First-principles data

* ordered Cd0.375Zn0.625Br2 (space group P2/m): HSE06 computed bandgap energy 4.2 eV
* Cu1 Li1 O1 (space group I41/acd): DD-r2SCANH with spin-orbit coupling smallest vertical gap relative to the band gap E_g, both from DD-r2SCANH 0.41 eV
* Hf4 Na1 S7 (space group R3m): r2SCAN+rVV10 mass density 6.48 g cm⁻³, formation energy with respect to competing phases 70 meV atom⁻¹, cohesive energy of the solid 5.83 eV per atom, DOS(E_F) 0.25 per eV per atom
* rhenium sulfide selenide (ReSeS) (space group P-1), temperature: 300: HSE06+D3 HSE06 lattice thermal conductivity κ_lat in the c direction at 300 K from the phonon Boltzmann equation 7.15 W/(m K)
* In1 Nb5 Zr2 (space group P4/mmm): r²SCAN volume per atom 20 Å³/atom
* Ba3 Ga4 Zn2 (space group Cmmm), spin-orbit: if heavy: r²SCAN logarithmic moment ω_log of the Eliashberg spectral function at the r2SCAN level, after any spin-orbit correction 10.0 meV, r2SCAN London penetration depth λ_L in the clean limit, including any SOC correction 77 nm, ξ_clean (r²SCAN, incl. spin-orbit coupling correction, if any) 186 nm, r2SCAN pairing gap variation over the Fermi surface, with spin-orbit correction if any 67 %, product λ⟨ω²⟩ of EPC constant and mean square phonon frequency in r2SCAN, with any SOC correction 92 meV²
* Ag1 Al1 F5 O1 Tl1 (space group Imma): r2SCAN+rVV10 volume per atom 15 Å³/atom
* ordered In0.25Ga0.75N (space group Cmc21): an optimally tuned hybrid with spin-orbit coupling computed bandgap energy 2.4 eV; vs experiment: In0.25Ga0.75N (alloy, P63mc): band gap = 2.55 eV (film, 105 nm, 295 K, optical transmission)
* Au1 P1 Sr2 (space group Fm-3m): r2SCAN+rVV10 computed bandgap energy 0.8 eV
* La1 Sc1 Te6 (space group Pmmn): r2SCAN+rVV10, from the optical spectrum ω_p,intra 5.92 eV
* As2 Mg1 Sn1 (space group P-4m2): r2SCAN+rVV10 volume per atom 27 Å³/atom
* Fe2RuBe2Si3 (space group P4/mmm), (111) surface, no spin: r²SCAN E_vac − E_F 4.7 eV
* Mo2 Si6 Ta1 (space group I4/mmm), (112) face: r²SCAN E_vac − E_F 4.1 eV
* Na2NiSi11 (space group P42/mmc): HSE06 volume per atom 19 Å³/atom
* C14H24 (space group C2/m), (001) face: r2SCAN+rVV10 surface energy 0.1 J/m²
* orthorhombic silicon diphosphide (space group Pnma): r2SCAN+rVV10 net spin moment 0.0 Bohr magnetons per atom
* Be4 Ni3 Si2 (space group R3m): r²SCAN r2SCAN resistivity of a square wire of width 8 nm at 300 K 18.9 micro-ohm cm
* crystalline borazine (B3N3H6): r2SCAN+rVV10 modulus of rigidity 5 GPa, Young's modulus 14 GPa
* MgWSiN4 (space group R-3): HSE06 computed bandgap energy 2.7 eV
* O16 Po7 Pt1 (space group C2): r²SCAN incompressibility 66 GPa
* La1 O1 P1 Zn1 (space group R-3m), temperature: 300: Boltzmann equation in PET-MAD, on a structure that the potential relaxed and DFT didn't wave-like tunneling fraction of κ_L at 300 K from the Boltzmann transport equation with a machine learning potential 1.83 %, relative weight of the four-phonon channel in the scattering of phonons that carry heat, from MLIP-based Boltzmann transport at 300 K 5.8 %, κ-weighted median phonon MFP (MLIP, BTE, 300 K) 57.5 nm, κ_L along a at 300 K (MLIP, BTE) 9.83 W/(m K), lattice thermal conductivity κ_b at 300 K from BTE calculations with an ML potential 9.83 W/(m K), lattice contribution to the c-axis thermal conductivity at 300 K from Boltzmann transport theory with a machine learning potential (MLP) 5.37 W/(m K)
* Al1 C2 N4 Na1 (space group C2/m), (111) face: r²SCAN ionisation energy 5.7 eV
* As4 Mg1 Tb4 Te1 (space group I-4): HSE06 (remark: 4f levels left out) computed bandgap energy 0.0 eV
* lithium aluminum telluride (LiAlTe2) (space group I-42d): r2SCAN+rVV10 pressure derivative of the average refractive index (dn/dP) 14.48 10⁻³ per GPa, max. stress optical coefficient (SOC) 41.14 per TPa, maximum M_2 (longitudinal acoustic mode) 11.84 10⁻¹⁵ s³/kg, maximum Brillouin figure of merit n⁷p²/(ρv) 302 10⁻⁹ m² s/kg
* Cu2 Ni1 O4 Sn1 (space group P2/m): r2SCAN+U incompressibility 148 GPa
* HgAl2SiSb4 (space group I-42m), temperature: 600, bands: hse06, carriers: electrons, doping: 19: r2SCAN's bands fitted to HSE06's (with spin-orbit coupling) E_CBM − E_VBM of the bands used (HSE06+SOC) 0.92 eV
* Ag3 Ga1 In8 (space group C2), (221) face: r²SCAN surface energy 0.6 J/m²
* AgGa3SbAsS2 (space group Pmc21): HSE06 volume per atom 24 Å³/atom
* Ba4SrCo2N4 (space group P4/ncc), temperature: 300: Boltzmann equation in PET-OMat, on a structure that the potential relaxed and DFT didn't Tr(κ_L)/3 at 300 K (BTE, ML interatomic potential) 1.03 W/(m K), largest principal value of the lattice thermal conductivity tensor at 300 K (machine learning interatomic potential, phonon BTE) 1.09 W/(m K), min. principal κ_L (300 K, BTE, MLIP) 1.00 W/(m K), κ_ph anisotropy ratio (max/min, 300 K, MLFF + BTE) 1.09, average lattice thermal conductivity without isotope scattering at 300 K from the Boltzmann transport equation with a machine-learned interatomic potential 1.03 W/(m K), mean frequency-normalised phonon linewidth at 300 K from MLIP-based Boltzmann transport 6.31 %
* Al1 Mg1 P3 Si1 (space group C222): r²SCAN computed bandgap energy 1.5 eV
* Cs2AgGaBr4Cl2 (space group I4/mmm), (213) surface: r2SCAN+rVV10 surface energy 0.2 J/m²
* TlBi3 (space group R-3m): r2SCAN+rVV10 mass density 10.52 g cm⁻³, formation energy with respect to competing phases 112 meV atom⁻¹, cohesive energy of the solid 2.40 eV per atom, DOS(E_F) 0.64 per eV per atom